We ran optB88-vdW on BiSbSe2Te [No. 160] and found that its formation enthalpy is -0.2 eV atom⁻¹.

When MgFeO3 [R-3] (+1% biaxial strain in the (0001) plane) is calculated with PBE, the lattice parameter along the a axis is 5.004 Å, the unit cell dimension c is 13.63 Å, the ρ is 4.320 g/cm3, the average nearest-neighbor distance is 1.929 Å, the minimum first-shell coordination distance d_min of Fe is 1.902 Å and the longest Fe bond length in the first coordination shell is 1.902 Å.

We ran r²SCAN on a 2D form of GeBi2Te4 (+1% uniaxial strain along the shortest lattice vector) (remark: doubtful) and found that its ionization potential (IP) is 4.8 eV.

We ran PET-OMAD-S (machine-learned potential) on In3GaSb4 [No. 156] and found that its volume per atom is 33 Å3/atom.

When Ga3AlS6 [Cm] is calculated with SevenNet-0 (machine-learned potential), the formation enthalpy is -0.7 eV atom⁻¹.

As measured, AlN (P63mc) has a volume of 10.43 Å³/atom (diffraction). We ran WC on AlN and found that its volume per atom is 11 Å3/atom.

We ran PBE on ScTaInC [No. 186] ((0001) in-plane biaxial strain of +1.6%) and found that its D(E) averaged from about 0.2 eV below to about 0.2 eV above EF is 0.272 states/eV per atom.

When Pt3TeSe5 [No. 156] is calculated with PBE+D3(BJ), the lattice parameter along the a axis is 3.824 Å, the unit cell dimension c is 14.49 Å, the ρ is 10.02 g/cm3 and the average nearest-neighbor distance is 2.555 Å.

When AgTl [No. 123] (constrained to the AgCd lattice) is calculated with r²SCAN (remark: doubtful: it relaxed to a cell whose proportions differ from the given one's by over 8%), the D(E) averaged from about 0.2 eV below to about 0.2 eV above EF is 0.311 states/eV per atom and the mean Fermi speed is 12.71 10⁵ m/s.

We ran PBEsol on SnN [No. 225] and found that its ρ is 7.788 g/cm3, its average nearest-neighbor distance is 2.419 Å, its lattice parameter along the a axis is 4.837 Å and its average nearest-neighbor distance at the 6-coordinate Sn site is 2.419 Å.

We ran rev-vdW-DF2 on Zr2S3Te [No. 31] and found that its lattice parameter along the a axis is 3.596 Å, its lattice parameter b is 13.05 Å, its unit cell dimension c is 6.280 Å, its ρ is 4.578 g/cm3, its average nearest-neighbor distance is 2.583 Å and its minimum first-shell coordination distance d_min of Te is 2.870 Å.

We ran SevenNet-0 (machine-learned potential) on Nb3TaCo12 [No. 166] and found that its second-order elastic constant C44 is 52.90 GPa.

When Ba2TiPbO6 [No. 99] is calculated with r²SCAN (remark: doubtful: it includes the strain energy of another functional's geometry), the formation enthalpy is -2.7 eV atom⁻¹.

When WMoN2 [P3m1] (-4.5% biaxial strain in the (0001) plane) is calculated with PET-OMat-S (machine-learned potential), the E(ε) − E(0) is 107.2 meV per atom and the average in-plane stress (σxx + σyy)/2 (tensile > 0) is -39.61 GPa.

When GdCo2Si2 [I4/mmm] is calculated with PBE, the D(E) averaged from about 0.2 eV below to about 0.2 eV above EF is 0.616 states/eV per atom, the spin polarization near the Fermi level is 9.73 % and the maximum local spin moment is 6.797 μB.

We ran BLYP on FePtCo6 [No. 123] and found that its calculated energy gap is 0.0 eV.

In experiments on HfNi2 (Fd-3m), the volume is 13.72 Å³/atom (diffraction). When C15 HfNi2 [Fd-3m] is calculated with LDA, the volume per atom is 13 Å3/atom.

We ran PBE+D4 on hexagonal MgB2 (uniaxial [1-100] strain of +1.5%) and found that its electronic density of states at the Fermi level N(EF) is 0.232 states/eV per atom, its mean Fermi speed is 8.425 10⁵ m/s, its E(ε) − E(0) is 2.686 meV per atom and its σ_uniaxial (tensile > 0) is 6.211 GPa.

When LiInSn2O6 [No. 25] ((001) in-plane biaxial strain of -1%) is calculated with MACE-MPA-0+D3(BJ) (machine-learned potential), the volume per atom is 14 Å3/atom.

We ran PBEsol on TiSi [No. 65] (under uniaxial strain of +1.6% in the [001] direction, other dimensions fixed) and found that its lowest Γ-point phonon frequency excluding acoustic modes (imaginary reported as negative) is 135.2 cm^-1.

When Si2N2O [No. 36] ((001) in-plane biaxial strain of -2%) is calculated with LDA, the longest N bond length in the first coordination shell is 1.712 Å and the out-of-plane strain normal to (001) is 0.335 %.

When CdCr2Te4 [No. 227] is calculated with SevenNet-l3i5 (machine-learned potential), the lowest Γ-point phonon frequency excluding acoustic modes (imaginary reported as negative) is 55.15 cm^-1.

When Fe2CoPt [No. 38] (uniaxial [001] strain of -1.5%) is calculated with PBE, the longest Co bond length in the first coordination shell is 2.684 Å and the mean ε_trans is 0.594 %.

We ran PET-OMat-S (machine-learned potential) on Hf3Nb2Mo3N8 [No. 6] and found that its lowest Γ-point phonon frequency excluding acoustic modes (imaginary reported as negative) is 87.33 cm^-1.

Experimentally, ZrC (Fm-3m) has a formation enthalpy of -188 kJ/mol (298 K). When ZrC [No. 166] is calculated with PET-OMAD-S (machine-learned potential), the formation enthalpy is 0.2 eV atom⁻¹.

When WMoO6 [P4mm] (at 3 GPa) is calculated with HSE06@PBE, the calculated energy gap is 1.8 eV.

We ran PET-OMat-S (machine-learned potential) on PdNiSi2 [No. 11] (remark: without LO-TO splitting) and found that its maximum zone-center phonon frequency (no LO-TO splitting) is 374 cm^-1.

When Bi2S3 [No. 166] is calculated with PBE+D3(BJ) (remark: without LO-TO splitting), the maximum zone-center phonon frequency (no LO-TO splitting) is 264 cm^-1.

We ran LDA on Co2Cu [I4/mmm] and found that its magnetic moment per atom is 1.1 Bohr magnetons per atom.

When In3Ag5O4 [No. 8] is calculated with PBEsol0, the calculated smallest valence-to-conduction band gap at the same k-point is 0.372 eV.

We ran PET-MAD-S 1.6 (machine-learned potential) on Mg2Cd3Te5 [No. 160] (uniaxial [0001] strain of -1%) and found that its volume per atom is 34 Å3/atom.

We ran PET-OMat-S (machine-learned potential) on MnNi2Sb [No. 123] (ordered P4/mmm structure with 33% unlike-atom pairs) and found that its relative energy E_rel (reference: Fm-3m ordering) is 113.0 meV per atom.